WC gives Nb₃AsS₆ [P2₁/m] a calculated electronic band gap of 0.00 eV.
HSE gives substitutional Rh on the Ga site (Rh_Ga) in wurtzite GaN (substitution level 1/18) a calculated widest DOS gap near the Fermi level EF of 1.173 eV, a calculated energy gap between occupied and unoccupied states of 0.000 eV, a net spin magnetization integrated over the cell of 2 Bohr magnetons and a largest single-site spin moment (m_max) of 1.368 Bohr magnetons. In experiments on undoped GaN (wurtzite, P63mc), the band gap is 3.51 eV (2 K).
SevenNet-0 (machine-learned potential) predicts that calcium bismuth fluoride (CaBi₂F₈) [I4/mmm] has a C44 of 17.41 GPa, a polycrystalline Poisson's ratio ν (Hill average) of 0.338, a vL (polycrystal) of 4.229 km s⁻¹, a transverse acoustic velocity vT in polycrystalline form of 2.090 km s⁻¹ and a Debye temperature from elastic constants of 276.3 K.
HSE predicts that the Li₂EuGeS₄ (100) surface [I4̄2m] (16.2 Å thick film) has a conduction band minimum below the vacuum level of 4.13 eV.
MS2 predicts that the (100) surface of beta-PbO2 [P42/mnm] (12.5 Å film) has an ionization energy of 7.71 eV.
GGA-PBEsol predicts that a (100) slab of niobium germanide (Nb₃Ge₂) [P4/mbm] (6.8 Å thick film) has a specific surface energy of 2.42 J/m^2.
r²SCAN predicts that IrFe4Ru4 [I4/mmm] (remark: doubtful) has a formation energy of 0.12 eV/atom.
HISS predicts that substitutional Zn on the Fe site (Zn_Fe) in intermetallic Fe₂CoPtNi₈ [P2/m] (substitution level 1/4) has a DOS near EF (about ±0.4 eV) of 0.219 states/eV per atom, a degree of spin polarisation around EF of -21.47 %, a net spin magnetization integrated over the cell of 27.89 Bohr magnetons and a largest single-site spin moment (m_max) of 3.421 Bohr magnetons.
r2SCAN+D3(BJ)-ATM+SOC gives an ultrathin sheet of ordered In₀.₅Ga₀.₅S₀.₅Te₀.₅ [R3m] (3 ML) (remark: doubtful) an ionization energy of 6.04 eV.
GGA-PBEsol gives a neutral S vacancy (V_S) (site 2 of 2) in Pb₆S₂SeTe₃ [C2] (36-atom supercell, elemental reference states) a defect formation enthalpy ΔHf of 2.18 eV.
r²SCAN gives substitutional Sc on the Sr site (Sc_Sr) in Sr₃Al₃Ge₂SbO₁₄ [P321] (substitution level 1/6) a substitution energy E_sub of 1.84 eV.
GGA-PBEsol predicts that a (101) slab of europium ruthenium arsenide (EuRu₂As₂) [I4/mmm] (7.7 Å thick film) has a specific surface energy of 1.63 J/m^2.
r2SCAN+rVV10 gives neutral O in an interstitial position (Oᵢ) in intermetallic Fe₄RhPt [F4̄3m] (24-atom supercell, elemental reference states) (remark: doubtful: it includes the strain energy of another functional's geometry) a defect formation enthalpy ΔHf of 0.41 eV.
HSE12 predicts that substitutional Cd on the Pd site (Cd_Pd) (site 2 of 2) in intermetallic TiPd₃ [I4/mmm] (substitution level 1/24) has a DOS near EF (about ±0.4 eV) of 0.273 states/eV per atom.
SOGGA gives Re substituting for Al in NiAs-type AlP [P63/mmc] (1 in 24) a DOS near EF (about ±0.4 eV) of 0.246 states/eV per atom.
r2SCAN+rVV10 predicts that substitutional Br on the S site (Br_S) in GeS₂ [P4₂/nmc] (substitution level 1/16) has a substitution energy E_sub of 1.07 eV.